- Heusler TiFe2Sn, (110) facet, 10.5 Å thick: DFT-PBEsol (remark: doubtful) calculated bandgap energy 0.00 eV
- LiPd (P-6m2, No. 187): vdW-DF-C09 D(E) averaged from about 0.4 eV below to about 0.4 eV above E_F 0.309 states/eV per atom
- calcium subnitride (R-3m, No. 166): DFT-PBE lattice parameter along the a axis 3.609 angstrom, lattice parameter c 19.26 angstrom, crystallographic density D_x 2.159 g/cm³, mean nearest-neighbor separation 2.432 angstrom, minimum interatomic distance 2.432 angstrom; vs experimental value: a = 3.62 Å
- TaSi3C4 (P3m1): DFT-PBE D(E) averaged from about 0.4 eV below to about 0.4 eV above E_F 0.283 states/eV per atom
- cubic mercuric telluride (F-43m, No. 216): SevenNet-l3i5 (machine-learned potential) atomic volume 36.9 A^3/atom; vs experimental value: volume 33.70 Å³/atom (diffraction)
- InAlPAs (Pm, No. 6), (010) facet, 18.4 Å thick: DFT-PBE conduction band minimum below the vacuum level 4.10 eV
- TaNb3C2S4, sheet: rev-vdW-DF2 (remark: doubtful) E_vac − E_F 5.77 eV
- La4Hf3O12 (R-3, No. 148): DFT-PBEsol hole effective mass (harmonic mean over directions) 1.091 m₀
- NbWS3Se (P3m1, No. 156), arsenic-on-selenium substitution (As_Se), 25% As doping: DFT (LDA) (remark: doubtful) D(E) averaged from about 0.4 eV below to about 0.4 eV above E_F 0.515 states/eV per atom
- BiScSTe2 (R3m, No. 160): r2SCAN+rVV10+SOC D(E) averaged from about 0.4 eV below to about 0.4 eV above E_F 0.254 states/eV per atom
- lutetium orthoniobate (I41/amd, No. 141): HSE06@PBE calculated bandgap energy 6.06 eV
- Sc2TaNbO8 (Immm, No. 71), (001) facet, 10.3 Å thick: DFT-PBEsol mean nearest-neighbor separation 1.969 angstrom, separation of the film's two opposite outermost atomic planes 9.377 angstrom, minimum interatomic distance 1.851 angstrom
- CuNi3 (Pm-3m), (111) surface, 6.0 Å film: DFT-PBE (remark: doubtful) net magnetic moment μ 0.45 Bohr magnetons per atom
- hexagonal cadmium(II) telluride, indium-on-cadmium substitution (In_Cd), substituted fraction x = 1/18: DFT-PBE (remark: doubtful) ΔE_sub 0.74 eV
- Cu2In2HfSnO8 (Imm2, No. 44): vdW-DF-cx (remark: doubtful: it includes the strain energy of another functional's geometry) CuInSnO4–CuInHfO4 mixing energy (Imma endmembers as reference) 62.30 meV/atom
- Ti3CN2 (P-3m1, No. 164), neutral missing titanium atom (v_Ti) (next to 6 N), 24-atom host supercell: DFT-PBEsol mean outward displacement of first-shell atoms from the defect site 0.072 angstrom, largest host-atom relaxation distance 0.073 angstrom